Simulation summary

At the PBE level, TiGdRbO4 (space group P4/nmm, tetragonal) shows a highest magnetic moment on any atom of 6.75 μB, a magnetization of 0.00 T and an energy of the lowest non-ferromagnetic order relative to the ferromagnetic state of -3 meV per magnetic atom.
At the r²SCAN+rVV10 level, Pt2PdU (space group P4/mmm, tetragonal) shows a highest magnetic moment on any atom of 2.03 μB, a magnetization of 0.37 T, a magnitude of the spin polarisation P at the Fermi energy of 92 % and an energy of the lowest non-ferromagnetic order relative to the ferromagnetic state of 26 meV per magnetic atom.
According to r²SCAN+rVV10, Mn2GeTe3 (space group Pmn21, orthorhombic) has a highest magnetic moment on any atom of 4.16 μB, a magnetization of 0.00 T and an energy of the lowest non-ferromagnetic order relative to the ferromagnetic state of -380 meV per magnetic atom.
According to r²SCAN+U, Fe2MnO2F4 (space group Pbcn, orthorhombic) has a highest magnetic moment on any atom of 4.24 μB, a magnetization of 0.00 T and an energy of the lowest non-ferromagnetic order relative to the ferromagnetic state of -170 meV per magnetic atom.
According to r²SCAN+U, Mn2GeO6 (space group P42/mnm, tetragonal) has a highest magnetic moment on any atom of 2.54 μB, a magnetization of 0.00 T and an energy of the lowest non-ferromagnetic order relative to the ferromagnetic state of -18.3 meV per magnetic atom.
According to r2SCAN, TcCoDy2O6 (space group P21/c, monoclinic) (remark: 4f moments left out) has a highest magnetic moment on any atom of 1.57 μB, a magnetization of 0.00 T and an energy of the lowest non-ferromagnetic order relative to the ferromagnetic state of -69.2 meV per magnetic atom.
According to r²SCAN+U, Cr2LiAsO6 (space group R3, rhombohedral) has a highest magnetic moment on any atom of 2.40 μB, a magnetization of 0.00 T and an energy of the lowest non-ferromagnetic order relative to the ferromagnetic state of -30 meV per magnetic atom.
When MnSc2S4 (Fd-3m) is measured, the ordered moment is 5.27 μB (cubic spinel, single crystal, for Mn, 1.38 K, single-crystal neutron diffraction refinement). At the r2SCAN level, MnSc2S4 (space group Fd-3m) shows a highest magnetic moment on any atom of 4.22 μB, a magnetization of 0.00 T and an energy of the lowest non-ferromagnetic order relative to the ferromagnetic state of -7 meV per magnetic atom.
At the r²SCAN+rVV10 level, Mo2Rb3I3Br6 (space group Cm, monoclinic) shows a highest magnetic moment on any atom of 2.05 μB and a magnetization of 0.00 T.
At the r2SCAN level, Fe3Ta4 (space group P6/mmm, hexagonal) shows a highest magnetic moment on any atom of 2.09 μB, a magnetization of 0.54 T, a magnitude of the spin polarisation P at the Fermi energy of 22 % and an energy of the lowest non-ferromagnetic order relative to the ferromagnetic state of 11 meV per magnetic atom.
According to r²SCAN+rVV10, MnCa2I6 (space group R-3, rhombohedral) has a highest magnetic moment on any atom of 4.58 μB, a magnetization of 0.00 T and an energy of the lowest non-ferromagnetic order relative to the ferromagnetic state of -1 meV per magnetic atom.
According to PBE, Hf2MnO6 (space group P42/mnm, tetragonal) has a highest magnetic moment on any atom of 2.44 μB, a magnetization of 0.00 T and an energy of the lowest non-ferromagnetic order relative to the ferromagnetic state of -7 meV per magnetic atom.
As measured, Mn(OH)2 (trigonal, P-3m1) has an ordered moment of 4.9 μB (for Mn, 4.2 K). At the PBE level, manganous hydroxide (space group P212121, orthorhombic) shows a highest magnetic moment on any atom of 3.86 μB, a magnetization of 0.00 T and an energy of the lowest non-ferromagnetic order relative to the ferromagnetic state of -135.2 meV per magnetic atom.
At the r2SCAN level, Cr2LiSbO6 (space group Pmn21, orthorhombic) shows a highest magnetic moment on any atom of 2.40 μB, a magnetization of 0.00 T and an energy of the lowest non-ferromagnetic order relative to the ferromagnetic state of -21.1 meV per magnetic atom.
According to r2SCAN, Mn4Zr2P3 (space group P-62m, hexagonal) has a highest magnetic moment on any atom of 2.72 μB, a magnetization of 0.00 T, a magnitude of the spin polarisation P at the Fermi energy of 0.0 % and an energy of the lowest non-ferromagnetic order relative to the ferromagnetic state of -41 meV per magnetic atom.
According to r²SCAN+U, BaLaCuFeO5 (space group Pmm2) has a highest magnetic moment on any atom of 3.81 μB, a magnetization of 0.00 T and an energy of the lowest non-ferromagnetic order relative to the ferromagnetic state of -303 meV per magnetic atom.